DFT results

compound; space group; system; theory; remark; result; experiment
tetragonal bismuth oxybromide; P4/nmm; point defect O_i^×, pure-element reservoirs, 24-atom supercell; MACE-MPA-0 (machine-learned potential); doubtful: it includes the strain energy of another functional's geometry; ΔE_f 0.73 eV; -
PbSnSeTe; R3m; -; DFT (LDA); -; volume per atom 28.7 Å³/atom; -
Mg2CdZn2O5; R3m; neutral Cd-on-Mg antisite (site 2 of 2), 30-atom cell, from the pure elements; DFT-PBE; -; ΔE_f 3.39 eV; -
GaSe; P-6m2; sheet, 1 layer; HSE06@PBE; -; computed smallest valence-to-conduction band gap at the same k-point 2.937 eV; bulk GaSe (ε, P-6m2): smallest direct gap = 2.03 eV (single crystal, optical absorption)
Cu2FeGeS4; I-42m; Ga substituting for Ge, 1 in 4; PET-OMat-S (machine-learned potential); -; substitution energy E_sub -0.96 eV; -
Cd6S3SeTe2; P3m1; -; DFT-PBEsol; -; "cell parameter a 4.307 angstrom; lattice constant c 21.15 angstrom"; -
ordered Sn0.5Ge0.5S0.5Se0.5; -; sheet; DFT-PBEsol; doubtful; ionisation energy 4.46 eV; -
NiPt; R-3m; -; DFT-PBE; -; "DOS within ~0.2 eV of E_F 1.421 states/eV per atom; Fermi velocity averaged over the Fermi surface 3.413 10⁵ m/s; spin polarization near the Fermi level -63.82 %; largest local magnetic moment (spin contribution) 0.792 Bohr magnetons"; Ni0.5Pt0.5 (alloy, Fm-3m): ordered moment = 0.28 μB (for Ni, magnetic diffuse neutron scattering)
Co2PtPd; Pmmm; -; PET-OMat-S (machine-learned potential); without LO-TO splitting; highest-frequency Γ mode without LO–TO splitting 213 cm⁻¹; -
MgGeN2 (magnesium germanium nitride); P3m1; point defect In_Ge, substituted fraction x = 1/9; PET-OMat-S (machine-learned potential); -; substitution energy E_sub 1.16 eV; -
ordered Ta0.5Nb0.5P; Pc; -; DFT-PBEsol; -; volume per atom 15.5 Å³/atom; -
ScInGa3AlN6; Cm; -; DFT (LDA); -; conduction-band effective mass 0.21 m₀; -